Simulation summary

[SevenNet-0 (machine-learned potential)] orthorhombic InAl4NAs4 in Imm2, No. 44: formation energy = -0.42 eV/atom
[SevenNet-l3i5+D3(BJ) (machine-learned potential)] AuFeClBr3 in P1 (remark: doubtful: it relaxed to a cell whose proportions differ from the given one's by over 8%): formation energy = -0.54 eV/atom
[PBEsol] tetragonal InSnBi in I4mm, No. 107: formation energy = 0.03 eV/atom
[r2SCAN] Fe3ZnCd2 in P4/mmm: formation energy = 0.23 eV/atom
[r2SCAN] hexagonal ScP (scandium phosphide) in P6_3/mmc, No. 194, initial structure: wurtzite: formation energy = -1.47 eV/atom [measured: ScP (Fm-3m): formation enthalpy -343 kJ/mol (298 K, Knudsen effusion at 1767-2209 K)]
[PET-OMAD-S (machine-learned potential)] tetragonal Sn6Ge2TeSe7 in I4/mmm, No. 139: formation energy = -0.36 eV/atom
[HSE06] orthorhombic Ba2VO3H in Immm, No. 71: formation energy = -2.35 eV/atom
[HSE06] eta-Cu2In (remark: doubtful: it includes the strain energy of another functional's geometry): formation energy = 0.00 eV/atom [measured: formation enthalpy -24 kJ/mol (η)]
[optB86b-vdW] monoclinic HfNbCoSi2 in C2/m, No. 12 (remark: doubtful: it includes the strain energy of another functional's geometry): formation energy = -0.77 eV/atom
[PET-OMat-S (machine-learned potential)] tetragonal Pb3Zn3S2Te4 in P4mm, No. 99: formation energy = -0.24 eV/atom
[PET-OMat-S (machine-learned potential)] tetragonal WCu8 in I4/mmm, No. 139: formation energy = 0.20 eV/atom
[BEEF-vdW] tetragonal CsClF in I4/mmm, No. 139: formation energy = -1.97 eV/atom
[r2SCAN] tetragonal Cs2AgPbBr5Cl in I4mm, No. 107: formation energy = -1.43 eV/atom
[HSE06] tetragonal TaAgZn6 in P4/mmm, No. 123 (remark: doubtful: it includes the strain energy of another functional's geometry): formation energy = 0.02 eV/atom
[WC] In2Ru in P4/mmm (remark: doubtful: it includes the strain energy of another functional's geometry): formation energy = -0.04 eV/atom
[PET-MAD-S 1.6+D3(BJ) (machine-learned potential)] monoclinic ScAg2AsS4 in P2/m, No. 10: formation energy = -0.82 eV/atom